Calculated properties

r2SCAN+rVV10 predicts that ordered CsSr0.5Ca0.5Br3 (I4/m) has a formation enthalpy of -2.3 eV per atom. r2SCAN gives Li1 O3 Pa1 (Pnma) a formation enthalpy of -3.4 eV per atom. HSE06 predicts that Cl7 Tl1 Y2 (P1) has a formation enthalpy of -2.2 eV per atom. r2SCAN gives AlCmO3 (Pnma) a formation enthalpy of -3.5 eV per atom. r2SCAN+rVV10 predicts that Tl3Be2Br11 (C2) has a formation enthalpy of -0.8 eV per atom. r2SCAN gives Pb2TiTcO6 (R-3) a formation enthalpy of -2.0 eV per atom. r2SCAN gives In4 Pd2 Y5 (Pbam) a formation enthalpy of -0.8 eV per atom. r2SCAN+rVV10 predicts that CsZn4Sb3 (P4/mmm) has a formation enthalpy of -0.2 eV per atom. r2SCAN predicts that B1 Bi1 Li6 N2 (Cmmm) has a formation enthalpy of -0.8 eV per atom. r2SCAN gives Br2 Pb1 (P6_3/m) a formation enthalpy of -1.1 eV per atom. Experiment gives Br2 Pb1 (Pnma) a formation enthalpy of -278.7 kJ/mol (standard enthalpy quoted from a thermochemical table). r2SCAN predicts that H1 Mg1 O4 P1 (P2_1) has a formation enthalpy of -2.4 eV per atom. In experiments on H1 Mg1 O4 P1 (phase not stated), the formation enthalpy is -413.6 kcal/mol, or -2.562 eV/atom (single crystal). PBE predicts that Sc2SnS (R-3m) has a formation enthalpy of -1.2 eV per atom. r2SCAN+U gives F2 Mn1 Na3 O3 Sc1 (P3m1) a formation enthalpy of -2.8 eV per atom. r2SCAN+D4 gives hexagonal Bi2Ge2Te5 a formation enthalpy of -0.1 eV per atom. In the lab, Bi2Ge2Te5 (P-3m1) shows a formation enthalpy of -210 kJ/mol, or -0.2418 eV/atom (powder, 298 K, EMF of concentration cells). r2SCAN gives Mn1 S2 Zn1 (Pna2_1) a formation enthalpy of -1.0 eV per atom. r2SCAN predicts that Ca2 F7 Gd1 (Immm) has a formation enthalpy of -4.2 eV per atom.